DFT results

crystal; symmetry; theory; atomic volume [Å^3/atom]; experimental value
Sr2Ir2Zn3; C2/m; r²SCAN; 21.2; -
LaPdAu4; F-43m; r²SCAN; 20.0; -
Ti2N; P-31m; r²SCAN; 12.2; Ti2N (I41/amd): volume 12.58 Å³/atom (diffraction)
rhombohedral SrMn(SO4)2; R-3, No. 148; r2SCAN+U; 12.2; -